## Hf₂ZrMoPb₂(001) surface (Immm, #71), slab thickness = 7.6 Å
PET-MAD-S 1.6 (machine-learned potential) results
specific surface energy: 0.75 J/m2

## 6R-PbI₂ (R-3m, #166), free-standing 2D crystal, 2 ML
revPBE+D3(BJ) results
calculated band-gap energy: 2.56 eV
expt.: PbI2 (P63mc): optical gap = 2.58 eV (nanostructure, 3 layers, 3 nm, 4 K, exciton photoluminescence peak wavelength)

## 1T'-MoTe₂, free-standing 2D crystal, 2 ML
PBE+D3(BJ) results
electron work function: 4.44 eV
expt.: MoTe2 (1T' (monoclinic), P21/m): work function = 4.5 eV (film, UPS)

## ordered Sn₀.₅Ge₀.₅N(010) surface (Ima2, #46), slab thickness = 7.8 Å
DFT-LDA results
ionization potential (IP): 5.06 eV

## ordered Ba₀.₅Sr₀.₅Hf₀.₅Ti₀.₅O₃ (Pmmm, #47)
MACE-MPA-0 (machine-learned potential) results
remark: doubtful: the cell and its end members may not have kept one structure
energy of mixing ΔE_mix (reference states: BaSrHf₂O₆ and BaSrTi₂O₆, both in space group Cmmm): 11.49 meV atom⁻¹

## CaCeZr₂O₇ (Imma, #74), Sb on the Zr site (Sb_Zr) (site 2 of 2), 1 of 8 replaced
DFT (PBE) results
lattice parameter along the a axis: 7.477 Å
b: 7.580 Å
c: 10.62 Å
average bond length at the dopant site (6 nearest neighbors): 1.990 Å
volumetric strain based on volume per atom: 0.350 %

## Mo₂C(001) surface (Pbcn, #60), slab thickness = 10.4 Å
DFT (PBE) results
electron work function: 3.69 eV
expt.: Mo2C (phase not stated): work function = 4.74 eV

## In₂GaSb₃ (P3m1, #156), neutral Sb vacancy defect (Vac_Sb) (next to 4 In), 24-atom supercell, referenced to the pure elements
SevenNet-0 (machine-learned potential) results
formation energy: 1.51 eV

## MgSe₂O₅ (Pbcn, #60), neutral Mg vacancy defect (Vac_Mg), 32-atom supercell, referenced to the pure elements
MACE-MPA-0 (machine-learned potential) results
formation energy: 7.77 eV

## GeSiN2O (Cm), Al substituting for Si, 25% Al
DFT (PBEsol) results
calculated largest energy gap near the Fermi level: 3.066 eV
calculated E_gap (HOMO-LUMO): 0.000 eV

## Al₂Ni (P-3m1, #164), neutral Al vacancy defect (Vac_Al), 27-atom supercell, Ni-rich conditions
DFT (PBEsol) results
formation energy: 1.36 eV

## MoVS₄ (P-6m2, #187), P on the S site (P_S) (next to 3 Mo), 1 of 16 replaced
PBE+D3(BJ) results
substitutional energy: 1.77 eV

## FeSb3 (Im-3), neutral Sb vacancy, 32-atom cell
DFT (PBE) results
largest atomic shift in the host crystal: 0.342 Å

## Fe4CoPdNi2 (Amm2)
DFT (PBEsol) results
N(E) within ~0.4 eV of EF: 1.021 states/eV per atom
degree of spin polarisation around EF: -45.79 %
maximum spin magnetic moment on a single atom: 2.628 Bohr magnetons

## ordered In₀.₅Al₀.₅N(11-20) surface (P3m1, #156), slab thickness = 9.9 Å
HSE06@PBE results
electron affinity (EA): 4.00 eV

## 1T-TiSe₂ (P-3m1, #164), free-standing 2D crystal, layer count 1
DFT (PBEsol) results
electron work function: 5.35 eV